Computed values

Bi2Te2S (space group R-3m), sheet, 3 layers
functional: r²SCAN+D4
computed energy band gap: 0.61 eV
observed: bulk Bi2Te2S (R-3m): band gap = 0.22 eV (polycrystal, from the Seebeck coefficient against temperature)

wurtzite AlN (space group P63mc), (10-10) surface, 8.1 Å film
functional: HSE06@PBE
ionization energy: 6.54 eV
observed: AlN (P63mc): ionisation energy = 9.5 eV (air-exposed epitaxial film, unchanged after sputter and anneal, synchrotron ARUPS)

PbSnSSe (space group R3m), (11-20) surface, 4.2 Å film
functional: DFT (PBEsol)
ionization energy: 4.73 eV

elemental iron (Fe), (001) film, thickness ≈ 7 Å, Co substituted for the outermost Fe
functional: RPBE
net magnetic moment μ: 2.33 μB/atom